Computed values

| formula | symmetry | case | functional | result | experiment |
|---|---|---|---|---|---|
| rhombohedral indium sesquioxide | - | at 300 K | DFT (r2SCAN) | phonon thermal conductivity 16 W/(m K); isotope-pure lattice thermal conductivity (LTC) 16 W/(m K); lattice thermal conductivity including grain-boundary scattering (100 nm grains) 7.8 W/(m K); lattice thermal diffusivity α_L 6.2 mm²/s; C_V 2.59 MJ/(m³ K); heat-capacity-weighted phonon–phonon linewidth in per cent of frequency 1.8 | In2O3 (Ia-3): thermal conductivity = 13.1 W/(m K) (300 K) |
| calcium manganese oxide (Ca₂Mn₃O₈) | C2/m, No. 12 | at 600 K | r2SCAN+U | κ_L along a 6.0 W/(m K); lattice contribution to the b-axis thermal conductivity 8.8 W/(m K); lattice part of the thermal conductivity along c 9.7 W/(m K) | - |